Na2CoV2O7 (No. 113) by r²SCAN → highest spin moment of any atom 2.620 μB
NiClI (No. 160), at 4 GPa by LDA → highest spin moment of any atom 0.716 μB
K2FeNb5O15 (No. 65) by PBE+U → highest spin moment of any atom 4.270 μB
ZnMn2O4 (No. 141), +2.4% uniaxial strain along [001], other dimensions held by GGA-PBEsol (remark: not the ground state) → highest spin moment of any atom 3.620 μB, ΔE vs. the undeformed cell 2.794 meV atom⁻¹, uniaxial normal stress (compression negative) 3.786 GPa
cubic perovskite KNiF3, -1.2% uniaxial strain along [110] by PBE+U → highest spin moment of any atom 1.819 μB; vs lab value: unstrained KNiF3 (perovskite, Pm-3m): ordered moment 1.9 μB (for Ni, neutron diffraction)
NiHfF6 (No. 225) by B3LYP → highest spin moment of any atom 1.808 μB
Mg2CdCo3O6 (No. 146) by HSE (remark: not the ground state) → highest spin moment of any atom 2.495 μB
FeC2N2S2 (No. 2), +1.6% biaxial strain in the (001) plane by rVV10 → highest spin moment of any atom 1.607 μB, ΔE vs. the undeformed cell 2.694 meV atom⁻¹, half-trace of the in-plane stress tensor (compression negative) 1.702 GPa; vs lab value: unstrained FeC2N2S2 (C2/m): ordered moment 4.95 μB (for Fe, 10 K, neutron powder diffraction)
BaAgMnF6 (No. 9) by r²SCAN → highest spin moment of any atom 3.770 μB
K4MnNi3F12 (R-3m) by r²SCAN → highest spin moment of any atom 4.550 μB
T-phase BiFeO3 by GGA-PBEsol → highest spin moment of any atom 3.640 μB; vs lab value: BiFeO3 (R3c): ordered moment 3.9 μB (for Fe, give or take 0.2, including the spin that spreads onto neighbouring oxygen, at 5 K, by inelastic neutron scattering, on a single crystal)
CuFeC2O6 (No. 148), -0.75% biaxial strain in the (0001) plane by B3LYP → highest spin moment of any atom 3.948 μB